DFT results

full-Heusler Co₂GeMn was studied in r2SCAN-L, where its density of states within about 0.2 eV of the Fermi level equals 0.328 states/eV per atom, its mean Fermi velocity equals 5.049 10⁵ m/s, its spin polarisation near the Fermi level equals 94.25 % and its largest spin moment on one atom equals 3.135 μB. In experiments on it, the ordered moment is 3.25 μB (for Mn, XMCD).

InMn₂Pt [F-43m] was studied in SOGGA, where its density of states within about 0.2 eV of the Fermi level equals 0.542 states/eV per atom, its mean Fermi velocity equals 3.912 10⁵ m/s, its spin polarisation near the Fermi level equals -17.56 % and its largest spin moment on one atom equals 3.569 μB.

Within HSE06 hybrid DFT, B2 cobalt monosilicide is found to have a density of states within about 0.2 eV of the Fermi level of 0.096 states/eV per atom, a spin polarisation near the Fermi level of 47.05 % and a largest spin moment on one atom of 1.027 μB.

Within GGA-PBEsol, BGe₂Mn₆ [P-62m] (+1% uniaxial strain along [11-20]) is found to have a density of states within about 0.2 eV of the Fermi level of 0.735 states/eV per atom, a spin polarisation near the Fermi level of 64.66 %, a largest spin moment on one atom of 2.386 μB, an energy relative to the unstrained cell of 0.642 meV/atom and a uniaxial stress, positive in tension of 2.136 GPa.

Within r2SCAN+rVV10, Ge₂HfNi₂Si₂Zr₃ [Cm] (at 10 GPa) is found to have a density of states within about 0.2 eV of the Fermi level of 0.526 states/eV per atom.

Within HSE06 hybrid DFT, AgRu [Pm-3m] is found to have a density of states within about 0.2 eV of the Fermi level of 0.778 states/eV per atom and a mean Fermi velocity of 6.751 10⁵ m/s.

Within HSE06 hybrid DFT, CoPtAg2Al4 [P4mm] is found to have a density of states within about 0.2 eV of the Fermi level of 0.213 states/eV per atom, a spin polarisation near the Fermi level of -3.06 % and a largest spin moment on one atom of 1.335 μB.

Within DFT-LDA, CrPt₅ [Cmmm] is found to have a density of states within about 0.2 eV of the Fermi level of 1.323 states/eV per atom, a spin polarisation near the Fermi level of 38.61 % and a largest spin moment on one atom of 2.075 μB.